Crystal	Space group	Case	experiment	Method	Remark	Calculated energy band gap [eV]
Cd3HgS4	P3m1	-	-	B3PW91	-	1.74
C-type lutetium disilicate	-	-	optical gap = 7.15 eV (10 K, exciton peak in synchrotron VUV luminescence excitation)	PBE+D3	-	4.90
WMo3S4Se4	Pm	(001) plane strained biaxially by +2%	-	HSE06@PBE	-	0.96
InGaSTe	Pmn21	uniaxial strain ε = -1.5% along [100]	-	HSE06@PBE	doubtful	1.16
InGa3Se4	P3m1	-	-	GW (G0W0@PBE)	-	1.35
AgAlO2 (silver aluminium oxide)	R3m	pressurized to 1.5 GPa	AgAlO2 (orthorhombic β, Pna21) at ambient pressure: band gap = 2.95 eV	RPBE+D3+SOC	-	1.11
C3Si	R3m	-	-	HSE06@PBE	-	2.44
α-trisilicon tetranitride	-	(11-20) plane strained biaxially by +1%	unstrained Si3N4 (P31c): optical gap = 5.6 eV (powder, diffuse reflectance edge)	DFT (LDA)	-	4.63